First-principles data

| crystal | symmetry | case | method | result | experimental value |
|---|---|---|---|---|---|
| TiW2AlCo8 | P3m1 | - | EAM (force field) | c44 46.20 GPa | - |
| ordered Mg0.5Zn0.5O | R3m, no. 160 | +3% biaxial strain in the (0001) plane | PBE | wavenumber of the lowest-lying optical phonon at the Brillouin zone centre (negative if imaginary) 127.4 cm-1; mean clamped-ion dielectric constant 3.953 | - |
| N3TaW2 | Immm, no. 71 | - | LDA (VWN) | DOS within ~0.4 eV of E_F 0.474 states/eV per atom | - |
| ordered GaP0.5As0.5 | P3m1, no. 156 | - | PBEsol | electron effective mass 0.08 mₑ | - |
| CoFeMn | P3m1, no. 156 | - | PBEsol | heat of formation 0.03 eV/atom | - |
| AgZn2InSe4 | I-42m | - | PET-OMAD-S (machine-learned potential) | Voigt–Reuss–Hill shear modulus 21.29 GPa; Hill Young's modulus E_H 56.87 GPa; c11 74.29 GPa; c12 48.73 GPa; c13 48.96 GPa; c33 76.46 GPa | - |
| antifluorite magnesium plumbide | - | - | PBEsol | polycrystalline longitudinal sound velocity 3.595 km s⁻¹; polycrystalline transverse sound velocity 2.059 km s⁻¹; elastic-constant Debye temperature T_D 228.2 K | Debye temperature = 244 K (300 K) |
| 3R-MoSe2 | R3m | +1.5% biaxial strain in the (0001) plane | r²SCAN+rVV10 | wavenumber of the lowest-lying optical phonon at the Brillouin zone centre (negative if imaginary) 167.3 cm-1 | - |
| AuCuSe4V2 | P-6m2, no. 187 | at 10 GPa | SevenNet-l3i5 (machine-learned potential) | V/N 16.7 Å3/atom | - |
| ordered Ba0.5Sr0.5TiO3 | Amm2, no. 38 | -1.5% uniaxial strain along [001] | PBE | calculated minimum direct energy gap 2.104 eV | Ba0.5Sr0.5TiO3 (alloy, Pm-3m): smallest direct gap = 3.96 eV (film, optical transmittance) |
| BaCoSO | Cmcm | - | PBEsol | lattice parameter along the a axis 3.895 Å; cell length b 12.50 Å; c-axis length 6.019 Å; ρ_calc 5.538 g/cm³; mean nearest-neighbour (NN) spacing 2.226 Å; minimum distance from S to its nearest neighbors 2.263 Å | a = 3.988, b = 12.755, c = 6.107 Å (X-ray powder diffraction, on the paper's own axes) |
| ordered Ge1.5Si1.5N4 | R3, no. 146 | -1.2% uniaxial strain along [0001] | PBEsol | V/N 10.4 Å3/atom | - |